crystal  symmetry  system  method  remark  result  experimental value
AlPbCsCl6  P312  -  GGA-PBEsol  -  average electron effective mass 1.18 m₀  -
Li2MnSnSe4  I-4  +3% biaxial strain in the (001) plane  SevenNet-l3i5 (machine-learned potential)  -  average volume per atom 27 Å^3/atom  -
RbBrF2  R-3m  -  r²SCAN+D3(BJ)  -  average volume per atom 26 Å^3/atom  -
Zr2Cd  I4/mmm  -  LDA  without LO-TO splitting  highest Γ-point phonon frequency 187 cm-1  -
AgGeSiP3  P1  -  SevenNet-0 (machine-learned potential)  -  average volume per atom 21 Å^3/atom  -
ZnRuZr  P-62m  -  revTPSS  -  average DOS within approximately ±0.2 eV of the Fermi level 0.686 states/eV per atom  -
MgO  Fm-3m  +2% uniaxial strain along [001], other dimensions held  LDA  -  calculated Eg (direct) 4.789 eV  unstrained MgO (rock-salt, Fm-3m): band gap = 7.8 eV (approximate)
Ge6S2Te3Se  Cm  -  GGA-PBEsol  -  K0 44 GPa  -
AlIn5As6  P3m1  -  HSE  -  calculated Eg (direct) 0.691 eV  -
Ba4As2HBr  R-3m  -1.5% biaxial strain in the (0001) plane  r²SCAN+D4  -  calculated Eg (direct) 1.472 eV  -
AlW2  I4/mmm  -  SG4  doubtful: the average over energy may be far from the value at the Fermi level itself, and can even change the other way  average DOS within approximately ±0.4 eV of the Fermi level 0.631 states/eV per atom  -
ordered In0.25Al0.75Sb  P3m1  +3% isotropic strain within the (11-20) plane  PET-OMat-S (machine-learned potential)  -  lowest ω_opt(Γ) (< 0 if imaginary) 33.53 cm-1  -
ScAlN2  C2/m  -1% uniaxial strain along [100]  PBEsol on HSE06 bands+SOC  -  orientation-averaged electron mobility at 300 K 289.8 cm²/Vs; μe along the stress axis at 300 K 342.9 cm²/Vs; electron mobility μe at 300 K averaged over directions normal to the stress axis 263.2 cm²/Vs; μp at 300 K (isotropic average) 189.3 cm²/Vs; 300 K mobility of holes in the loading direction 167.4 cm²/Vs; average hole mobility perpendicular to the stress at 300 K 200.3 cm²/Vs  -
PdTlKClBr3  Pm  -  MACE-MPA-0 (machine-learned potential)  -  average volume per atom 37 Å^3/atom  -
Bi3Y3La3Te2Se  Cm  at 4 GPa  r²SCAN  -  distance from tellurium to the furthest atom in its first coordination sphere 3.198 Å; change in cell volume -5.779 %  -
TiAsSe  C2/m  -  r²SCAN  -  average DOS within approximately ±0.4 eV of the Fermi level 0.213 states/eV per atom; max. Γ phonon freq. (computed cell) 308.8 cm-1  -
Tl3SCl  C2/m  -  rVV10  -  calculated Eg (direct) 1.107 eV  -
Cu8Ag  I4/mmm  +2.4% isotropic strain within the (001) plane  EAM (force field)  -  strain energy 4.411 meV/atom; mean in-plane stress σ∥ (positive = tensile) 2.237 GPa  -
SrK2SiS3Se  P1  -  LDA  -  hole conductivity effective mass (directional harmonic mean) 1.319 m₀  -
Li2BiSbS4  P2/m  -  HSE  -  calculated Eg 1.7 eV  -
Cu2GaAlO4  P-3m1  at 12 GPa  HSE  -  calculated Eg (direct) 3.815 eV  -
AuBa2As  Fm-3m  -  HSE  -  calculated Eg 0.9 eV  -
chalcopyrite GaAgSe2  -  -  evGW0@r²SCAN  -  calculated Eg 1.4 eV  band gap = 1.83 eV
ordered ScTe0.5S0.5  P63/mmc  -  HSE  -  K0 89 GPa  -